HSE06 run on Nb3W2Mo [No. 10] finished: volume = 17 Å³/atom
PET-OMAD-S+D3(BJ) (machine-learned potential) run on orthorhombic tridymite (SiO2) [No. 20], uniaxial [100] strain of +1.6% finished: volume = 15 Å³/atom [experiment: unstrained SiO2 (C2221): volume = 15.08 Å³/atom (diffraction)]
r2SCAN run on AgCuAl [No. 187] finished: volume = 15 Å³/atom
r2SCAN run on ordered Sr2AsCl0.5Br0.5 [No. 10] finished: volume = 32 Å³/atom
N12 run on ordered W0.5Mo0.5O3 [No. 160], under 8 GPa finished: volume = 13 Å³/atom
PBEsol run on TaMoSi [No. 69] finished: volume = 15 Å³/atom
vdW-DF3-opt2 run on TiPt2Cu [No. 139] finished: volume = 14 Å³/atom
HISS run on WP2 [No. 36], biaxially strained by -2% in the (001) plane finished: volume = 14 Å³/atom [experiment: unstrained WP2 (Cmc21): volume = 14.64 Å³/atom (diffraction)]
PET-OMat-S+D3(BJ) (machine-learned potential) run on AlGaSnI6 [No. 146] finished: volume = 40 Å³/atom
PBEsol run on hexagonal close-packed Ir, biaxially strained by +3.6% in the (11-20) plane finished: volume = 15 Å³/atom [experiment: unstrained Ir (Fm-3m): volume = 14.15 Å³/atom (diffraction)]
WC run on gamma-Mg2GeO4, under 3 GPa finished: volume = 10 Å³/atom [experiment: Mg2GeO4 (Fd-3m) at ambient pressure: volume = 10.01 Å³/atom (diffraction)]
SCAN run on Ta2CrMn [P4/mmm] finished: volume = 14 Å³/atom
MACE-MPA-0 (machine-learned potential) run on Nb2MoRu4Ir [No. 123] finished: volume = 15 Å³/atom
HSE06 run on PbHg3ZnTe5 [No. 160] finished: volume = 36 Å³/atom
r2SCAN run on ordered Ba0.5Sr0.5I2 [No. 166] finished: volume = 46 Å³/atom
r2SCAN run on K3Na6As2P [Immm], +1.5% biaxial strain in the (010) plane finished: volume = 25 Å³/atom
PET-OMat-S (machine-learned potential) run on MgIn2Hf3Ir6 [Immm] finished: volume = 17 Å³/atom
PBEsol+D3 run on ordered In0.2Al0.8P [No. 160], under 4.5 GPa finished: volume = 20 Å³/atom
PBEsol run on ordered PbS0.2Se0.6Te0.2 [No. 107] finished: volume = 29 Å³/atom
rigid-ion Morse (force field) run on MgSnO3 [No. 155] finished: volume = 11 Å³/atom
r²SCAN+SOC run on V8Pd [I4/mmm], at 3 GPa finished: volume = 13 Å³/atom
LDA run on Cd2HgO3 [R-3m] finished: volume = 15 Å³/atom
HSE06 run on Sc2RuPt [No. 123], biaxially strained by +1% in the (100) plane finished: volume = 17 Å³/atom
HSE06 run on Li2CdSiSe4 [I-42m] finished: volume = 24 Å³/atom